Computed values

hcp nickel (space group P6₃/mmc), uniaxial [0001] strain of +3%, laterally clamped
functional: r²SCAN
electronic density of states near the Fermi level (within about 0.2 eV): 1.746 states/eV per atom
mean Fermi speed: 2.486 10⁵ m/s
spin polarization near the Fermi level: -84.04 %
maximum spin magnetic moment on a single atom: 0.769 μB
lab value: unstrained Ni (Fm-3m): ordered moment = 0.62 μB (for Ni, neutron scattering)

Pd2CuSn (space group P4/mmm), at 4 GPa
functional: DFT-LDA
electronic density of states near the Fermi level (within about 0.2 eV): 0.393 states/eV per atom
mean Fermi speed: 6.898 10⁵ m/s

BaCu₂O₃ (space group Cmmm), (001)-plane biaxial strain: +1%
functional: GAM
electronic density of states near the Fermi level (within about 0.2 eV): 0.328 states/eV per atom

Mn₅Pt (space group Pmmm), lattice parameters set to Mn₅Co values
functional: GGA-PBEsol
electronic density of states near the Fermi level (within about 0.2 eV): 0.901 states/eV per atom

BaLaTi₂N₅ (space group P4/mmm)
functional: LAK
electronic density of states near the Fermi level (within about 0.2 eV): 0.569 states/eV per atom

Ti₃Co₂Au₃ (space group P6̄2m), P = 2 GPa
functional: SCAN
electronic density of states near the Fermi level (within about 0.2 eV): 0.685 states/eV per atom

NbPt₂Se₃Te₃ (space group Cm), P = 4 GPa
functional: r²SCAN+rVV10
remark: doubtful: the average over energy may be far from the value at the Fermi level itself, and can even change the other way
electronic density of states near the Fermi level (within about 0.2 eV): 0.476 states/eV per atom

BaPb (space group P1̄), lattice parameters set to BaGa values
functional: r²SCAN
electronic density of states near the Fermi level (within about 0.2 eV): 0.443 states/eV per atom

Nb₂SiC (space group P6₃/mmc), lattice parameters set to Nb₂AlC values
functional: GGA-PBEsol
electronic density of states near the Fermi level (within about 0.2 eV): 0.536 states/eV per atom

ordered Hf₀.₅Zr₀.₂₅Ti₀.₂₅N (space group Pmmm)
functional: r²SCAN+SOC
electronic density of states near the Fermi level (within about 0.2 eV): 0.358 states/eV per atom

MgZrAu (space group P4/nmm)
functional: DFT-LDA
electronic density of states near the Fermi level (within about 0.2 eV): 0.368 states/eV per atom

CoCu (space group Pmma), P = 20 GPa
functional: r²SCAN-L
electronic density of states near the Fermi level (within about 0.2 eV): 0.800 states/eV per atom
mean Fermi speed: 2.983 10⁵ m/s
spin polarization near the Fermi level: -61.79 %
maximum spin magnetic moment on a single atom: 1.619 μB

perovskite strontium molybdate(IV) (space group Pm3̄m)
functional: GGA-PBEsol
electronic density of states near the Fermi level (within about 0.2 eV): 0.355 states/eV per atom
Voigt–Reuss–Hill shear modulus: 87.74 GPa
VRH Young's modulus: 229.9 GPa
elastic stiffness constant C11: 387.2 GPa
elastic stiffness constant C12: 109.2 GPa
elastic stiffness constant C44: 63.91 GPa
lab value: shear modulus = 70 GPa (cubic perovskite)

Ga₂AlBP₃Sb (space group P3m1), (0001)-plane biaxial strain: +1.5%
functional: HSE
electronic density of states near the Fermi level (within about 0.2 eV): 0.052 states/eV per atom

LaPdAl₅ (space group P4/mmm)
functional: PBEsol+SOC
electronic density of states near the Fermi level (within about 0.2 eV): 0.405 states/eV per atom

RuCoAg₂Al₆ (space group P3m1)
functional: GGA-PBEsol
electronic density of states near the Fermi level (within about 0.2 eV): 0.339 states/eV per atom
Voigt–Reuss–Hill shear modulus: 68.12 GPa
VRH Young's modulus: 173.5 GPa
elastic stiffness constant C11: 215.4 GPa
elastic stiffness constant C12: 88.42 GPa
elastic stiffness constant C13: 73.05 GPa